Simulation summary

* B3 beryllium telluride, +1.5% strain along [001], no Poisson relaxation: HSE06 hybrid DFT calculated smallest direct gap 4.473 eV; vs measured: unstrained BeTe (F-43m): smallest direct gap 4.2 eV
* Rb2Cu2HfS4 (#21), uniaxial strain ε = +3% along [001]: HSE06 hybrid DFT calculated smallest direct gap 3.467 eV, total energy per atom referenced to zero strain 4.114 meV/atom, uniaxial stress σ (positive in tension) 1.736 GPa
* YScIn2N4 (#10), +1.2% biaxial strain parallel to (001): TM calculated smallest direct gap 1.970 eV
* La6MoO12 (#148), -0.75% biaxial strain parallel to (10-10): HSEsol calculated smallest direct gap 3.707 eV
* CaAg2SiTe4 (#121): HSE06 hybrid DFT calculated smallest direct gap 2.015 eV
* Rb2Li2TeSe (Imma), +2% uniaxial strain along [001], other dimensions held: HSE06 hybrid DFT calculated smallest direct gap 2.997 eV, total energy per atom referenced to zero strain 0.942 meV/atom, uniaxial stress σ (positive in tension) 0.486 GPa
* Ga2O3 (gallium sesquioxide) (#60), +0.5% biaxial strain parallel to (010): DSH calculated smallest direct gap 5.589 eV; vs measured: unstrained Ga2O3 (β, monoclinic, C2/m): smallest direct gap 4.76 eV
* AlAsO4 (aluminum orthoarsenate) (#63): DFT (PBEsol) calculated smallest direct gap 2.723 eV
* half-Heusler ScNiBi (#216): HSE06 hybrid DFT calculated smallest direct gap 1.382 eV
* Fr3YF6 (#87): HSE06 hybrid DFT calculated smallest direct gap 7.578 eV
* AgAlSe2 (silver aluminium diselenide) (#122), constrained to the AgAlS2 lattice: rev-vdW-DF2 calculated smallest direct gap 1.668 eV; vs measured: unstrained AgAlSe2 (I-42d): band gap 2.55 eV
* Li3InAl2Te6 (#82): SCAN calculated smallest direct gap 2.276 eV